First-principles data

- Cd3Zn5Te8 (R3m): PET-OMAD-S+D3(BJ) (machine-learned potential) compression modulus 50 GPa
- Fe$_2$PdNi$_5$ (#47): SevenNet-0 (machine-learned potential) VRH shear modulus G 52.73 GPa, polycrystalline Young's modulus (Hill) 143.0 GPa, polycrystalline Poisson's ratio ν (Hill average) 0.356, longitudinal sound velocity v$_l$ (polycrystalline) 5.078 km s⁻¹, aggregate shear-wave velocity V$_S$ 2.401 km s⁻¹, Debye temperature from elastic constants 355.2 K
- La$_3$Mg$_4$Lu (#123), +1.5% equibiaxial strain in (001): DFT-PBEsol V/N 28.7 Å3/atom
- lanthanum lutetium oxide (LaLuO$_3$) (#167): WC harmonic mean of the directional hole effective masses 0.902 m_0
- Nb$_2$MoSe$_4$Te$_2$ (#156), uniaxial [1-100] strain of -1.5%: r2SCAN+rVV10 strain averaged over the two transverse directions 0.332 %
- WTaSiGe3 (C2): r2SCAN+rVV10 electronic density of states near the Fermi level (within about 0.2 eV) 0.395 states/eV per atom
- 2H-tantalum disulfide: RPA@r2SCAN enthalpy of formation -1.25 eV per atom; vs measured: formation enthalpy -354 kJ/mol (powder, Kubaschewski's thermochemical tables)
- C14H8S2 (P21/c), at 8 GPa: rVV10 (remark: doubtful: the cell isn't fully relaxed) V/N 8.5 Å3/atom